Simulation summary

At the HSE level, Li3N (space group P6/mmm) shows a computed max. energy gap near E_F of 2.045 eV and a computed gap between the highest occupied and lowest unoccupied levels of 2.045 eV. In experiments on it, the band gap is 2.2 eV (300 K).
According to PBE+D3(BJ), a neutral Ge-on-Se antisite (site 1 of 3) in La3CuGeSe7 (space group P63) (24-atom cell) has a computed max. energy gap near E_F of 0.283 eV and a computed gap between the highest occupied and lowest unoccupied levels of 0.283 eV. Experimentally, undoped La3CuGeSe7 (hexagonal, P63) has a band gap of 2.0 eV (approximate value).
According to GGA-PBE, Al substituting for Si (site 3 of 15) in GeSi15 (space group Cm) (1 in 45) has a computed max. energy gap near E_F of 0.289 eV and a computed gap between the highest occupied and lowest unoccupied levels of 0.000 eV.
According to HSE06@PBE, Cs5RbCl6 (space group P-3m1) has a computed max. energy gap near E_F of 6.293 eV and a computed gap between the highest occupied and lowest unoccupied levels of 6.293 eV.
According to GGA-PBE, N_O in SrCu2O2 (space group I41/amd) (12.5% N doping) has a computed max. energy gap near E_F of 1.588 eV and a computed gap between the highest occupied and lowest unoccupied levels of 0.000 eV. Measurements on undoped SrCu2O2 (I41/amd) find a band gap of 3.3 eV.
According to GGA-PBEsol, As_Se (next to 3 W) in ordered W0.5Mo0.5SeS (space group P3m1) (site fraction 1/8) has a computed max. energy gap near E_F of 0.432 eV and a computed gap between the highest occupied and lowest unoccupied levels of 0.000 eV. In the lab, W0.5Mo0.5SeS (alloy, P63/mmc) shows an optical gap of 1.74 eV (nanostructure, UV-Vis absorbance).
According to HSE, Hg_Ga (site 2 of 8) in ordered GaSe0.75S0.25 (space group P3m1) (12.5% Hg doping) (remark: doubtful: the cells may be in different spin or electronic states, so their differences needn't come from the stated change) has a computed max. energy gap near E_F of 0.777 eV.
At the HSE level, Ga6P3As2Sb (space group P3m1) shows a computed max. energy gap near E_F of 0.328 eV and a computed gap between the highest occupied and lowest unoccupied levels of 0.328 eV.
According to rVV10, Ta_W (site 1 of 3) in ordered W0.75Mo0.25Se1.75Te0.25 (space group Cm) (site fraction 1/6) has a computed max. energy gap near E_F of 0.770 eV and a computed gap between the highest occupied and lowest unoccupied levels of 0.000 eV.
At the HSE06@PBE level, Si_P in Y2PF3 (space group Cmmm) (site fraction 1/4) shows a computed max. energy gap near E_F of 1.494 eV, a computed gap between the highest occupied and lowest unoccupied levels of 1.494 eV, a total spin moment per cell of 1 μB and a maximum site-projected spin moment of 0.207 μB.
At the HSE06@PBE level, lanthanum yttriate (space group P3m1) shows a computed max. energy gap near E_F of 5.800 eV and a computed gap between the highest occupied and lowest unoccupied levels of 5.800 eV.
According to LAK, TiSiC2 (space group P3m1) has a computed max. energy gap near E_F of 1.210 eV and a computed gap between the highest occupied and lowest unoccupied levels of 1.210 eV.
According to LAK, CdGa4As4Se (space group Cm) has a computed max. energy gap near E_F of 0.845 eV and a computed gap between the highest occupied and lowest unoccupied levels of 0.845 eV.
According to revPBE, Hg2Zn4S5Se (space group Cm) has a computed max. energy gap near E_F of 0.741 eV and a computed gap between the highest occupied and lowest unoccupied levels of 0.741 eV.
According to HSE, BeCdSeTe (space group P3m1) has a computed max. energy gap near E_F of 2.153 eV and a computed gap between the highest occupied and lowest unoccupied levels of 2.153 eV.
According to rev-vdW-DF2, GeSb2Se4 (space group R3m) has a computed max. energy gap near E_F of 0.247 eV and a computed gap between the highest occupied and lowest unoccupied levels of 0.247 eV.